| Crystal | Symmetry | Case | Method | Remark | Result | experiment |
|---|---|---|---|---|---|---|
| γ-InSe | R3m | -1% uniaxial strain along [0001] | PBE+D3(BJ) | - | volume 29.1 Å³ per atom | - |
| ordered WSe1.75Te0.25 | P3m1, no. 156 | -4.5% biaxial strain in the (0001) plane | PBE0@PBE | - | theoretical band gap 1.58 eV | - |
| macedonite (PbTiO3) | - | - | WC | - | volume 12.4 Å³ per atom | volume 12.67 Å³/atom (158 K, diffraction) |
| MoTe2 | - | 2D form, +6% biaxial strain in its plane | HSE06 | - | electron affinity 4.42 eV | - |
| γ′-Co4N | - | spins ferromagnetic | PBEsol | - | density of states within about 0.4 eV of the Fermi level 1.217 states/eV per atom; spin polarisation near the Fermi level -68.97 %; largest spin moment on one atom 1.899 μB | Co4N (Pm-3m): ordered moment 1.48 μB (film, for Co, 300 K, XMCD) |
| SbVSe4 | P63/mmc, no. 194 | -2.4% biaxial strain in the (0001) plane | PBE+D3(BJ) | - | volume 21.6 Å³ per atom | - |
| BaAl2TiO6 | R32, no. 155 | - | LDA+U | - | theoretical band gap 1.62 eV | - |
| MgHfO3 | Pm-3m | - | PBE | doubtful | mean electronic relative permittivity 5.078; long-wavelength refractive index (mean over directions) 2.253 | - |
| BaMgSe2 | R-3m, no. 166 | - | PBE | - | static dielectric constant 18.2 | - |
| NbGeO4 | Cmmm, no. 65 | - | PBE | - | density 5.836 g/cm³; mean distance to the nearest neighbour 1.944 Å; lattice constant a 6.611 Å; lattice constant b 6.725 Å; lattice constant c 2.938 Å; mean distance from the Ge site to its 6 nearest neighbours 1.934 Å | - |
| Mn2CoCuSb2 | P-4m2, no. 115 | -1.5% biaxial strain in the (100) plane | MACE-MPA-0 (machine-learned potential) | - | energy relative to the unstrained cell 4.154 meV/atom; mean in-plane stress, positive in tension -2.599 GPa | - |
| L21 NbFe2Al | - | +0.75% biaxial strain in the (001) plane | PBE | - | lowest optical phonon at the zone centre (negative if imaginary) 222.3 cm⁻¹ | - |